* C15 LaNi2 (space group Fd-3m): PET-OMAD-S (machine-learned potential) (remark: without LO-TO splitting) highest phonon wavenumber at q = 0 (without LO–TO splitting) 232 cm⁻¹
* W2SiGe3 (space group Cm): PET-OMat-S (machine-learned potential) (remark: without LO-TO splitting) highest phonon wavenumber at q = 0 (without LO–TO splitting) 416 cm⁻¹
* tetragonal IrMo2Al (space group P4/mmm): DFT (PBEsol) (remark: without LO-TO splitting) highest phonon wavenumber at q = 0 (without LO–TO splitting) 362 cm⁻¹
* tetragonal Al2PN (space group P-4m2): DFT (PBE) (remark: without LO-TO splitting) highest phonon wavenumber at q = 0 (without LO–TO splitting) 508 cm⁻¹
* tetragonal Li5Cl4Br (space group I4/mmm), at p = 4 GPa: DFT (PBEsol) (remark: without LO-TO splitting) highest phonon wavenumber at q = 0 (without LO–TO splitting) 404 cm⁻¹; vs lab value: LiBr0.2Cl0.8 (alloy, Fm-3m): highest zone-centre phonon = 189 cm⁻¹ (film, 295 K, far-infrared transmission minimum)
* rhombohedral CdZnSe2 (space group R3m): Stillinger-Weber (force field) (remark: without LO-TO splitting) highest phonon wavenumber at q = 0 (without LO–TO splitting) 318 cm⁻¹
* trigonal Al2AsSb (space group P3m1), -2% isotropic strain within the (0001) plane: PET-OMAD-S (machine-learned potential) (remark: without LO-TO splitting) highest phonon wavenumber at q = 0 (without LO–TO splitting) 354 cm⁻¹
* Co2NiSi6 (space group I4/mmm), +2.4% biaxial strain in the (001) plane: GFN1-xTB (tight binding) (remark: without LO-TO splitting) highest phonon wavenumber at q = 0 (without LO–TO splitting) 365 cm⁻¹
* high quartz (silicon dioxide), +1.5% isotropic strain within the (10-10) plane: DFT (PBEsol) (remark: without LO-TO splitting) highest phonon wavenumber at q = 0 (without LO–TO splitting) 1170 cm⁻¹; vs lab value: unstrained SiO2 (rutile (stishovite), P42/mnm): highest zone-centre phonon = 967 cm⁻¹ (Raman scattering)
* C11b TaNi2, +2.25% isotropic strain within the (100) plane: EAM (force field) (remark: without LO-TO splitting) highest phonon wavenumber at q = 0 (without LO–TO splitting) 260 cm⁻¹
* hcp elemental silver (space group P63/mmc), +1.5% isotropic strain within the (0001) plane: DFT (PBE) (remark: without LO-TO splitting) highest phonon wavenumber at q = 0 (without LO–TO splitting) 157 cm⁻¹
* trigonal AuBiTe2 (space group P3m1): PET-OMat-S (machine-learned potential) (remark: without LO-TO splitting) highest phonon wavenumber at q = 0 (without LO–TO splitting) 124 cm⁻¹
* Zr2Cr2WRe (space group C2/m): SevenNet-l3i5 (machine-learned potential) (remark: without LO-TO splitting) highest phonon wavenumber at q = 0 (without LO–TO splitting) 307 cm⁻¹
* tetragonal Ba2SnZrO6 (space group P4/mmm): DFT (PBE) (remark: without LO-TO splitting) highest phonon wavenumber at q = 0 (without LO–TO splitting) 686 cm⁻¹
* trigonal Be2PI (space group P3m1): PET-OMat-S+D3(BJ) (machine-learned potential) (remark: without LO-TO splitting) highest phonon wavenumber at q = 0 (without LO–TO splitting) 688 cm⁻¹
* trigonal HgZn2SeTe2 (space group P3m1), +4.5% biaxial strain in (10-10), no Poisson relaxation: Stillinger-Weber (force field) (remark: without LO-TO splitting) highest phonon wavenumber at q = 0 (without LO–TO splitting) 272 cm⁻¹